discandium carbide (Fd$\bar{3}$m, cubic) (keeping the Hf$_{2}$C lattice) was studied in PBEsol, where its D(E) averaged from about 0.4 eV below to about 0.4 eV above E$_{F}$ equals 0.777 states/eV per atom. Within PBEsol, BeCd4SSe4 (Imm2) is found to have an effective mass of electrons of 0.10 m_0. Experiment gives PbSnO3 (Fd-3m) a band gap of 2.8 eV (powder, UV-vis diffuse reflectance). lead metastannate (R$\bar{3}$, rhombohedral) was studied in HSE06, where its computed energy gap equals 4.31 eV. In2TeS4 (C2/m) (-2.25% biaxial strain in the (001) plane) was studied in LMBJ, where its computed energy gap equals 1.70 eV. Within r²SCAN+rVV10, LaPtSi$_{2}$ (R$\bar{3}$m, rhombohedral) (remark: doubtful: it includes the strain energy of another functional's geometry) is found to have a ΔH$_{f}$ of -1.03 eV per atom. SrBiBS$_{4}$ (C2/m, monoclinic) was studied in B3PW91, where its computed energy gap equals 2.97 eV. Within PBEsol, BaSrSi$_{8}$O$_{18}$ (P312, trigonal) is found to have a total (electronic + ionic) dielectric constant of 9.4. Within r²SCAN+rVV10, tetragonal AsKP₂Zn₄ (P4/mmm, No. 123) is found to have an effective mass of electrons of 0.22 m_0. Within PBEsol, nickel monosilicide (Immm, orthorhombic) is found to have a frequency of the lowest Γ-point optical mode (negative values denote imaginary frequencies) of -71.64 cm^-1. Be$_{2}$ZnHgS$_{4}$ (P$\bar{4}$2m, tetragonal) (+1% biaxial strain parallel to (001), zero out-of-plane strain) was studied in PBEsol, where its total (electronic + ionic) dielectric constant equals 10.6. Within r²SCAN, FeCu$_{2}$In$_{4}$ (I4/mmm, tetragonal) (remark: not the ground state) is found to have a volume of 18.3 Å³/atom. InGaPSb (Cm, monoclinic) was studied in HSE06, where its computed energy gap equals 0.56 eV. Within r²SCAN, Mo$_{5}$W (Cmmm, orthorhombic) is found to have a D(E) averaged from about 0.4 eV below to about 0.4 eV above E$_{F}$ of 0.556 states/eV per atom and a largest normal-mode wavenumber at the simulation cell's Brillouin-zone center of 255.3 cm^-1. Within r²SCAN, NaCdIrH$_{6}$ (F$\bar{4}$3m, cubic) is found to have a ΔH$_{f}$ of -0.27 eV per atom. Within HSE06, YInAl$_{2}$N$_{4}$ (I$\bar{4}$, tetragonal) (+3% (001) biaxial strain) is found to have a computed E$_{g}$ (direct) of 3.122 eV, an E(ε) − E(0) of 7.941 meV per atom and an average in-plane stress (tensile positive) of 2.947 GPa. Within r²SCAN, ScZr$_{4}$Cd (Cmmm, orthorhombic) (remark: doubtful: it relaxed to a cell whose proportions differ from the given one's by over 8%) is found to have a Debye characteristic temperature from elastic data of 258.9 K. Within Hartree-Fock, Au$_{2}$HgCl$_{2}$Br$_{2}$ (C2, monoclinic) (keeping the Ag$_{2}$HgCl$_{2}$Br$_{2}$ lattice) is found to have a computed energy gap of 9.52 eV. Nb$_{4}$AsP$_{3}$ (C2, monoclinic) (-0.75% (001) biaxial strain) was studied in PET-OMat-S (machine-learned potential), where its volume equals 16.4 Å³/atom. Within AM05+SOC, L21 NbRu$_{2}$Al is found to have a D(E) averaged from about 0.2 eV below to about 0.2 eV above E$_{F}$ of 0.084 states/eV per atom. Experimentally, AuZn3 (Pm-3n) has a formation enthalpy of -93.8 kJ/mol (298 K). AuZn$_{3}$ (P6$_{3}$/mmc, hexagonal) was studied in PET-MAD-S 1.6 (machine-learned potential), where its ΔH$_{f}$ equals -0.16 eV per atom. Within r²SCAN, Hf2Zr3NbN6 (P-6m2) is found to have a room-temperature resistivity of 47.5 μΩ·cm. Within r²SCAN, NaSbSe$_{2}$ (R$\bar{3}$m, rhombohedral) is found to have a frequency of the lowest Γ-point optical mode (negative values denote imaginary frequencies) of 48.15 cm^-1. Within r²SCAN, Li$_{2}$SnGeSe$_{3}$S (Cm, monoclinic) (remark: without LO-TO splitting) is found to have a highest-frequency Γ mode without LO–TO splitting of 357 cm^-1. Al$_{3}$PAs$_{2}$ (I$\bar{4}$m2, tetragonal) (+1.6% (110) biaxial strain) was studied in PBEsol0, where its computed E$_{g}$ (direct) equals 3.155 eV. CaH$_{4}$O$_{2}$BrCl (Imm2, orthorhombic) was studied in HSE06, where its volume equals 18.3 Å³/atom. NiY$_{2}$SiO$_{6}$ (R$\bar{3}$, rhombohedral) was studied in PBEsol+SOC, where its magnetic moment equals 0.20 Bohr magnetons per atom. Within PBEsol, LiZrCu$_{4}$ (F$\bar{4}$3m, cubic) (+4.5% shear deformation between [110] and [001]) (remark: without LO-TO splitting) is found to have a highest-frequency Γ mode without LO–TO splitting of 380 cm^-1. Within r²SCAN, InTiZnGa (Pmmm) is found to have a ΔH$_{f}$ of -0.26 eV per atom. Au$_{3}$NbSe$_{2}$STe (Cm, monoclinic) was studied in HSE06, where its largest normal-mode wavenumber at the simulation cell's Brillouin-zone center equals 389.6 cm^-1 and its excess enthalpy over a mechanical mixture of R3m Au$_{3}$NbSe$_{3}$Te and R3m Au$_{3}$NbS$_{3}$Te equals -1.425 meV per atom. BaPtF (R-3m) was studied in LDA (remark: doubtful: it includes the strain energy of another functional's geometry), where its ΔH$_{f}$ equals -2.28 eV per atom. VIrGe (F$\bar{4}$3m, cubic) was studied in LDA, where its ΔH$_{f}$ equals -0.45 eV per atom. Within PET-OMAD-S (machine-learned potential), InGa$_{2}$Al$_{3}$P$_{6}$ (Pmm2, orthorhombic) is found to have a K$_{0}$ of 78 GPa.